First-principles data

1. BrI7Mg4 (space group P3m1): PBE+D3(BJ) static relative permittivity 7.3
2. Al4GaInN6 (space group Cm): DFT-PBEsol static relative permittivity 9.7
3. HfO8Zr3 (space group Amm2): DFT-r2SCAN static relative permittivity 63.9
4. O6Sr2TiZr (space group Fm-3m): DFT (LDA) static relative permittivity 321.9
5. Sr4H4BrCl3 (space group I4mm): DFT-PBE static relative permittivity 10.1
6. wulfenite (lead molybdate) (space group I41/a): DFT-PBEsol static relative permittivity 25.8 [measured: static permittivity = 34 (in the basal plane, 297.5 K)]
7. Cu2GaInO4 (space group P-3m1): DFT-PBEsol (remark: doubtful) static relative permittivity 10.0
8. PbFCl-type ClFSr: DFT-PBE static relative permittivity 9.7 [measured: static permittivity = 7 (along c)]